{"formula": "lanthanum silver oxysulfide (100) surface", "sg": "P4/nmm", "case": "4.1 Å thick film", "xc": "DFT (r2SCAN)", "ionization energy [eV]": 4.9}
{"formula": "rutile VO2", "sg": "P42/mnm", "case": "(100) surface, 11.3 Å film", "xc": "DFT (PBEsol)", "net moment [μB/atom]": 0.3}
{"formula": "ordered Ba0.8Sr0.2", "case": "(100) surface slab, thickness ≈ 11 Å, indexed as {210} in the underlying cubic cell", "xc": "PW91", "work function [eV]": 2.3}
{"formula": "ordered Zr0.5Ti0.5Te2", "sg": "P2/m", "case": "isolated sheet, 2 layers thick", "xc": "vdW-DF-cx", "remark": "doubtful: the k-mesh, or the interpolation on it, may be too coarse", "density of states within about 0.2 eV of the Fermi level [states/eV per atom]": 0.323}
{"formula": "aluminum chloride", "sg": "C2/m", "xc": "PET-MAD-S 1.6+D3(BJ) (machine-learned potential)", "volume [Å³/atom]": 22, "experimental value": "volume = 22.09 Å³/atom (diffraction)"}
{"formula": "Cd2Hg2TeSSe2", "sg": "Pm", "xc": "PET-OMAD-S (machine-learned potential)", "volume [Å³/atom]": 29}
{"formula": "HfTaS2Se2", "sg": "Pm", "xc": "PBE+D3(BJ)", "lattice constant a [Å]": 5.931, "lattice constant b [Å]": 3.501, "lattice constant c [Å]": 6.089}
{"formula": "PtNi3Ge2Si2", "sg": "Pm", "xc": "DFT (PBEsol)", "density of states within about 0.4 eV of the Fermi level [states/eV per atom]": 0.302}